First-principles data

formula	space group	case	experiment	method	remark	result
TiVO4	P21/c	-2.4% uniaxial strain along [100]	-	LDA	-	N(E) within ~0.4 eV of EF 0.443 states/eV per atom; spin polarization near the Fermi level 77.02 %; largest atomic spin magnetic moment 0.874 μ_B
YScN2	P-1	-	-	PET-MAD-S 1.6+D3(BJ) (machine-learned potential)	-	formation energy -2.1 eV atom⁻¹
Pb2NiMoO6	Fm-3m	-	-	PET-OMat-S (machine-learned potential)	without LO-TO splitting	ω_max(Γ) 773 cm^-1
Sc3InN4	R-3m	-	-	r2SCAN	-	computed Eg 1.1 eV
MnZnSe2	Cm	-	-	PBEsol	-	mean Se-site bond distance (CN = 4) 2.458 Å
CoZrN2Cl	F222	+2.4% (001) biaxial strain	-	PBEsol	-	magnetic moment per atom 0.0 μB/atom
Ti3W3Al2C4	P3m1	-	-	PBEsol	-	formation energy -0.6 eV atom⁻¹
CoSi2	Cmce	fixed CoGe2 cell	-	PBEsol	-	average nearest-neighbor distance 2.436 Å; average Si-site bond length (first coordination sphere) 2.640 Å
Cd2MnVO6	Cmcm	-	-	r2SCAN	-	magnetic moment per atom 0.0 μB/atom
ordered InP0.25As0.5Sb0.25	Amm2	-	-	PBEsol	-	lattice constant a 4.344 Å; unit cell dimension b 8.709 Å; unit-cell parameter c 12.29 Å; mass density 5.441 g/cm³; average nearest-neighbor distance 2.617 Å; shortest center-to-vertex distance in the As coordination polyhedron 2.611 Å
Ba3In2O6	I4/mmm	-	a = 4.187, c = 21.704 Å (diffraction)	PBEsol	-	lattice constant a 4.198 Å; mass density 6.430 g/cm³; average nearest-neighbor distance 2.252 Å; longest Ba–neighbour distance in the first coordination sphere 2.772 Å
Ni	Fm-3m	-	volume = 10.94 Å³/atom (diffraction)	LDA	-	atomic volume 10 Å3/atom